* Zr2WRu3Si3 in Amm2: PBEsol average volume per atom 15.0 A^3/atom
* Pd10CdGaAs2 in Pmmm, (100) biaxial strain, ε = -1%: PBEsol average volume per atom 15.3 A^3/atom
* anti-La2O3-type Mg3N2, (11-20) biaxial strain, ε = -1.5%: HSE06 calculated band gap 2.95 eV [lab value: unstrained Mg3N2 (anti-bixbyite, Ia-3): band gap = 2.8 eV]
* La2RhPt3Sn4 in P-4m2, under an applied pressure of 6 GPa: r2SCAN lattice constant a 4.483 Å, c-axis length 10.71 Å, D_calc 11.12 g cm⁻³, mean nearest-neighbour distance 2.769 Å, shortest bond length from Rh to its first coordination sphere 2.621 Å, longest Rh bond length in the first coordination shell 2.621 Å
* ordered Pt3In0.5Al0.5 in P4/mmm: r²SCAN+SOC average volume per atom 15.4 A^3/atom
* BaYZn2Ga2 in P-3m1: MS1 (remark: doubtful: it includes the strain energy of another functional's geometry) formation energy per atom -0.53 eV atom⁻¹
* Ba2I3Br in P-3m1: r2SCAN formation energy per atom -2.19 eV atom⁻¹
* ordered GaSe0.75S0.25 in Cm, strained +2.25% in shear between [010] and [100]: MACE-MPA-0+D3(BJ) (machine-learned potential) strain energy per atom 0.440 meV per atom, τ 0.260 GPa
* GaOBr in Pmmn: r²SCAN+D3(BJ) bulk modulus 46 GPa
* YIn3N4 in Pm-3m, constrained to the ScIn3N4 lattice: PBEsol bulk modulus 228 GPa
* MgP2O6 in C2/m: r2SCAN D_calc 2.965 g cm⁻³, mean nearest-neighbour distance 1.573 Å, lattice constant a 9.926 Å, cell length b 3.542 Å, c-axis length 5.895 Å, β (conventional cell) 100.0 ° [lab value: MgP2O6 (amorphous): density = 2.43 g/cm³ (melt-quenched glass)]
* ordered KSbS0.5Se1.5 in P1, under an applied pressure of 2 GPa: PBEsol average electron effective mass 0.26 mₑ
* Co2PdFe4 in I4mm: r2SCAN lattice constant a 2.847 Å, c-axis length 20.87 Å, D_calc 8.791 g cm⁻³, mean nearest-neighbour distance 2.466 Å, shortest bond length from Fe to its first coordination sphere 2.414 Å, longest Fe bond length in the first coordination shell 2.909 Å
* Ba2Au2Zn in C2/m, (001) biaxial strain, ε = -1.6%: r2SCAN longest Ba bond length in the first coordination shell 3.620 Å, out-of-plane strain normal to (001) 2.266 %
* C4F6 in R-3m, at 4.5 GPa: r²SCAN+D3(BJ) (remark: doubtful) average electron effective mass 3.42 mₑ
* PbAuBiSe3 in P2_1/m: TM (remark: doubtful: it includes the strain energy of another functional's geometry) formation energy per atom -0.29 eV atom⁻¹
* Hf4Ni4BiSb3 in Pmm2: HSE06+D3(BJ) (remark: doubtful: it includes the strain energy of another functional's geometry) relative energy E_rel (reference: Fmm2 ordering) -0.241 meV per atom
* Ti2Mn2Rh2AlGe in P-4m2: PET-OMat-S (machine-learned potential) bulk modulus 192 GPa
* Ti3Cu2In3 in P-62m, +1.6% biaxial strain in (0001), no Poisson relaxation: SevenNet-l3i5 (machine-learned potential) strain energy per atom 5.753 meV per atom, ⟨σ∥⟩ (tension positive) 3.116 GPa
* CaMgOS in P6_3mc: PBEsol (remark: without LO-TO splitting) highest optical phonon frequency at Γ 660 cm-1
* UAsSb in P4/nmm: mBEEF magnetization M 0.00 μ_B/atom
* RbScTe2 in R-3m: LDA hole effective mass (harmonic mean over directions) 0.250 mₑ, arithmetic mean of the Voigt and Reuss shear moduli 22.66 GPa, isotropic Young's modulus in the Voigt–Reuss–Hill (VRH) scheme 57.04 GPa, elastic constant C11 68.13 GPa, elastic constant C12 20.44 GPa
* L12 TaRh3 in Pm-3m: r2SCAN lattice constant a 3.869 Å, D_calc 14.04 g cm⁻³, mean nearest-neighbour distance 2.736 Å [lab value: a = 3.86 Å]
* Ca2SeF2 in P-3m1, on the lattice of Ca2SF2: SevenNet-l3i5 (machine-learned potential) elastic constant C44 42.74 GPa, isotropic Poisson ratio (VRH) 0.303, longitudinal wave velocity of the polycrystalline aggregate 5.764 km s⁻¹, vt (polycrystal) 3.065 km s⁻¹, θD from elastic constants 391.4 K